DFT results

r2SCAN predicts that zinc-blende ZnSe has an average volume per atom of 22.7 A^3/atom. As measured, it has a volume of 22.76 Å³/atom (diffraction).
PBEsol predicts that W2GeP (space group P4mm) has a heat of formation of -0.19 eV per atom.
r²SCAN+SOC predicts that BaWAs3 (space group C2/m) (at 3 GPa) has an electronic density of states near the Fermi level (within about 0.2 eV) of 0.331 states/eV per atom.
PBEsol predicts that GaInSb2 (space group #156) has a softest optical mode frequency at q = 0 (negative if unstable) of 24.17 cm-1, a lattice thermal conductivity at 300 K, averaged over x, y and z of 8.659 W m-1 K-1, a κL perpendicular to c at 300 K of 9.489 W m-1 K-1 and a mean κ_lat of the monoisotopic crystal at T = 300 K of 8.728 W m-1 K-1. Experimentally, Ga0.5In0.5Sb (alloy, F-43m) has a thermal conductivity of 0.053 W/(cm K), or 5.3 W/(m K) (polycrystal, 300 K).
HSE06 predicts that Mn6N (space group P-31m) has an average volume per atom of 9.5 A^3/atom.
HSE06 predicts that AgC2N3 (silver dicyanamide) (space group #62) (+2% biaxial strain in the (001) plane) has a calculated band gap Eg of 4.98 eV.
r²SCAN+rVV10 gives MnSe2 (manganese diselenide) (space group #194) (on the lattice of VSe2) a magnetization M of 1.00 μB per atom. As measured, MnSe2 (P-3m1) has a saturation moment per atom of 1.3 μB (monolayer, film, approximate, MBE-grown on GaSe-seeded GaAs).
PBEsol predicts that CInOSc (space group #166) (remark: without LO-TO splitting) has a highest optical phonon frequency at Γ of 573 cm-1.